{"formula": "CuNbO₃", "sg": "R-3c, #167", "case": "+1% (0001) biaxial strain", "measured": "unstrained CuNbO3 (C2/m): band gap = 2.0 eV", "xc": "DFT-HSE06", "calculated E_gap [eV]": 1.36}
{"formula": "rock-salt AgCl", "sg": "Fm-3m", "case": "-1.5% uniaxial strain along [001]", "measured": "unstrained AgCl (rock-salt, Fm-3m): band gap = 3.3 eV (indirect)", "xc": "PBE0@PBE", "calculated E_gap [eV]": 3.05}
{"formula": "NaTaSO₂", "sg": "P4/mmm, #123", "case": "-1% (110) biaxial strain", "xc": "DFT-r2SCAN", "calculated E_gap [eV]": 1.71}
{"formula": "AgInBr₂", "sg": "P-3m1, #164", "case": "+4.5% (0001) biaxial strain", "xc": "DFT-PBE", "calculated E_gap [eV]": 1.25}
{"formula": "sphalerite-type CdTe", "case": "-2.4% (001) biaxial strain", "measured": "unstrained CdTe (β, F-43m): band gap = 1.44 eV (300 K)", "xc": "WC", "calculated E_gap [eV]": 0.61}
{"formula": "Al₂O₃", "sg": "R3m, #160", "case": "uniaxial [0001] strain of +2.4%, laterally clamped", "measured": "unstrained Al2O3 (phase not stated): band gap = 8.8 eV (approximate)", "xc": "GW (G0W0 from PBE)", "calculated E_gap [eV]": 6.19}
{"formula": "FePtNi₆", "sg": "Cmcm, #63", "xc": "DFT-PBEsol", "calculated E_gap [eV]": 0.00}
{"formula": "AgCuSe", "sg": "P4/nmm, #129", "case": "uniaxial [110] strain of +0.5%", "xc": "DFT-PBEsol", "calculated E_gap [eV]": 0.00}
{"formula": "NbO2", "sg": "I41/a", "case": "-1.6% uniaxial strain along [001]", "measured": "NbO2 (distorted rutile (tetragonal), I41/a): band gap = 0.76 eV (film, 300 K, spectroscopic ellipsometry and absorption spectroscopy)", "xc": "DFT-PBEsol", "remark": "doubtful: the gap is so narrow that the bands may be crossed or inverted", "calculated E_gap [eV]": 0.05}
{"formula": "hexagonal diamond Si", "measured": "band gap = 1.2 eV (4-layer polytype, optical transmission)", "xc": "HSE06@PBE", "calculated E_gap [eV]": 0.94}
{"formula": "MoSSe", "sg": "P-3m1, #164", "measured": "MoSSe (P3m1): optical gap = 1.68 eV (film, 1 layer, photoluminescence)", "xc": "GW (G0W0 from PBE)", "remark": "doubtful", "calculated E_gap [eV]": 0.94}
{"formula": "herzenbergite (SnS)", "case": "+3% (100) biaxial strain", "measured": "unstrained SnS (orthorhombic (GeS-type, Pnma)): band gap = 1.16 eV (single crystal, 20 K, x-polarised optical absorption)", "xc": "DFT (LDA)", "remark": "doubtful", "calculated E_gap [eV]": 0.98}
{"formula": "Co₃Au₃InSn", "sg": "Pmm2, #25", "xc": "SCAN", "calculated E_gap [eV]": 0.00}
{"formula": "SiGe₂Sb₄", "sg": "P2₁/m, #11", "xc": "DFT-PBEsol", "calculated E_gap [eV]": 0.00}
{"formula": "LuYZrTa", "sg": "Pmm2, #25", "case": "under 2 GPa", "xc": "DFT-r2SCAN", "calculated E_gap [eV]": 0.00}
{"formula": "TaSiC2", "sg": "P63mc", "case": "at 9 GPa", "xc": "DFT-PBE", "calculated E_gap [eV]": 0.00}
{"formula": "ordered Ge₀.₅Si₀.₅O₂", "sg": "C2, #5", "case": "-3.6% (001) biaxial strain", "xc": "HSE06@PBE", "calculated E_gap [eV]": 6.09}
{"formula": "ordered Mg₀.₅Cd₀.₅O", "sg": "P4/nmm, #129", "xc": "HSE06@PBE", "calculated E_gap [eV]": 2.05}
{"formula": "NaFeAs", "sg": "P4/nmm", "case": "-2% uniaxial strain along [001]", "xc": "revPBE", "remark": "doubtful", "calculated E_gap [eV]": 0.00}
{"formula": "SmSbTe", "sg": "P4/nmm, #129", "case": "+1% (110) biaxial strain", "xc": "DFT-PBE", "calculated E_gap [eV]": 0.00}
{"formula": "Li₂NbSbO₆", "sg": "R-3, #148", "xc": "HSE06@PBE", "calculated E_gap [eV]": 4.44}
{"formula": "P₂O₃", "sg": "Pccn, #56", "xc": "DFT (LDA)", "calculated E_gap [eV]": 1.87}
{"formula": "PbTaVS₆", "case": "2D sheet", "xc": "DFT-HSE06", "calculated E_gap [eV]": 1.05}
{"formula": "AgCuO₂", "sg": "C2/m, #12", "xc": "DFT-r2SCAN", "calculated E_gap [eV]": 0.00}
{"formula": "Ta₂NiO₅", "case": "2D sheet", "xc": "DFT-PBEsol", "calculated E_gap [eV]": 0.69}
{"formula": "Na₂CdSnSe₄", "sg": "I-42m, #121", "xc": "HSE06@PBE", "calculated E_gap [eV]": 2.22}
{"formula": "FeNiO₂", "sg": "C2/m, #12", "xc": "DFT-r2SCAN", "calculated E_gap [eV]": 0.00}
{"formula": "ordered CaMg₀.₅Hg₀.₅NI", "sg": "Cmm2, #35", "xc": "DFT-PBEsol", "calculated E_gap [eV]": 0.81}
{"formula": "MgPbO2", "sg": "P4mm", "case": "on the lattice of MgSnO2", "xc": "HSE06@PBE", "calculated E_gap [eV]": 2.87}
{"formula": "B3 ZnO", "case": "-1.5% (111) biaxial strain", "measured": "unstrained ZnO (zinc blende, F-43m): band gap = 3.27 eV", "xc": "GW (G0W0 from PBE)", "calculated E_gap [eV]": 1.70}
{"formula": "Nb₃AsP₂", "sg": "Fdd2, #43", "xc": "LAK", "calculated E_gap [eV]": 0.00}
{"formula": "CsNaCl2", "sg": "Cmcm", "xc": "DFT-PBE", "calculated E_gap [eV]": 4.83}